Q: What does SevenNet-0 (machine-learned potential) give for Mn2PtPd (space group P4/mmm) (remark: not the ground state)?
A: The average volume per atom is 15.2 Å3/atom.

Q: What does DFT (PBEsol) give for RbHgBiBr6 (space group P312)?
A: The average volume per atom is 38.3 Å3/atom.

Task: estimate the BLYP+D3(BJ) result for ZnCdSSe (space group Cm) (-0.5% biaxial strain in the (001) plane).
Answer: average volume per atom 24.1 Å3/atom

Task: estimate the r2SCAN meta-GGA result for ScIrNiIn (space group #216).
Answer: average volume per atom 16.0 Å3/atom

Q: What does PET-OMAD-S (machine-learned potential) give for wolframite-type MgWO4 (biaxially strained by +0.8% in the (001) plane)?
A: The average volume per atom is 11.1 Å3/atom.
As measured, unstrained MgWO4 (P2/c) has a volume of 10.98 Å³/atom (diffraction).

Task: estimate the OFR2 result for Sr4SnS5 (space group #166).
Answer: average volume per atom 26.3 Å3/atom

Q: What does r2SCAN+rVV10 give for Co3NCl2I (space group Pm)?
A: The average volume per atom is 18.1 Å3/atom.

Task: estimate the PBEsol+U result for BaNiZnF6 (space group #149).
Answer: average volume per atom 15.2 Å3/atom

Q: What does vdW-DF3-opt2 give for Zr3Si4C7 (space group #160)?
A: The average volume per atom is 12.9 Å3/atom.

Task: estimate the DFT (PBEsol) result for Pt4Ge (space group #65).
Answer: average volume per atom 15.9 Å3/atom

Task: estimate the rVV10 result for KH2I (space group Pmmn).
Answer: average volume per atom 26.7 Å3/atom

Q: What does PBEsol+D4 give for Na2CdSiSe4 (space group #121)?
A: The average volume per atom is 22.4 Å3/atom.

Q: What does SOGGA give for TaNbMo6 (space group Amm2)?
A: The average volume per atom is 15.7 Å3/atom.

Q: What does DFT (PBEsol) give for Rb2HfCl2I4 (space group #12) (-0.5% strain applied along the [100] axis)?
A: The average volume per atom is 36.6 Å3/atom.

Q: What does DFT-LDA give for LiYF4 (space group #123)?
A: The average volume per atom is 11.3 Å3/atom.
Experiment gives LiYF4 (I41/a) a volume of 11.93 Å³/atom (diffraction).

Q: What does HISS give for Hf3TaCN3 (space group #123)?
A: The average volume per atom is 11.4 Å3/atom.

Q: What does r2SCAN meta-GGA give for CaAu2Al (space group R-3m)?
A: The average volume per atom is 21.7 Å3/atom.

Task: estimate the TM result for HfAgCu (space group #129).
Answer: average volume per atom 16.3 Å3/atom

Task: estimate the CHGNet 0.3.0 (machine-learned potential) result for AlAs (+3% strain applied along the [110] axis).
Answer: average volume per atom 23.6 Å3/atom
In experiments on unstrained AlAs (F-43m), the volume is 22.67 Å³/atom (diffraction).

Task: estimate the DFT (PBEsol) result for rock-salt GeC (space group #225).
Answer: average volume per atom 10.2 Å3/atom

Q: What does rev-vdW-DF2 give for HgP2 (space group C2/m)?
A: The average volume per atom is 22.3 Å3/atom.

Task: estimate the DFT-LDA result for ordered InP0.5Sb0.5 (space group #160) (pressure: 1.5 GPa).
Answer: average volume per atom 28.3 Å3/atom

Task: estimate the r2SCAN meta-GGA result for LaCoH6 (space group #166).
Answer: average volume per atom 8.4 Å3/atom

Task: estimate the optPBE-vdW result for MgZn2Se3 (space group #119) (biaxially strained by -1% in the (001) plane).
Answer: average volume per atom 24.7 Å3/atom